Crystal, Symmetry, System, Method, Remark, Result, experimental value
Si2CN4, No. 41, "(001) biaxial strain, ε = +3.6%", PBE+D3(BJ), -, effective mass of electrons 1.03 m_e, -
Ge3SO6, No. 11, -, rev-vdW-DF2, -, formation enthalpy -1.34 eV/atom, -
TiMoN, I41md, -1.2% uniaxial strain along [100], PET-MAD-S 1.6 (machine-learned potential), -, elastic strain energy 2.151 meV per atom; axial stress under uniaxial loading (tensile positive) -4.670 GPa, -
CdHgZnSe3, Imm2, "-2.25% uniaxial strain along [100], other dimensions held", PBEsol+D3(BJ)+U, doubtful: the gap is so narrow that the bands may be crossed or inverted, computed band gap E_g 0.12 eV, -
PtTe2, P-3m1, +1% uniaxial strain along [0001], r2SCAN+rVV10, -, volume per atom 25.3 Å³/atom, unstrained PtTe2 (P-3m1): volume = 24.43 Å³/atom (diffraction)
Al2Se2ClBr, Pmm2, -, PBEsol+D3(BJ), -, G_Hill 29.24 GPa; E_Hill 70.09 GPa; isotropic Poisson ratio (VRH) 0.198, -
MoReS3Te, P3m1, -, PBE+D3(BJ), -, volume per atom 18.5 Å³/atom, -
Hf5SiN8, No. 166, external pressure of 10 GPa, PBEsol, -, volume per atom 11.7 Å³/atom, -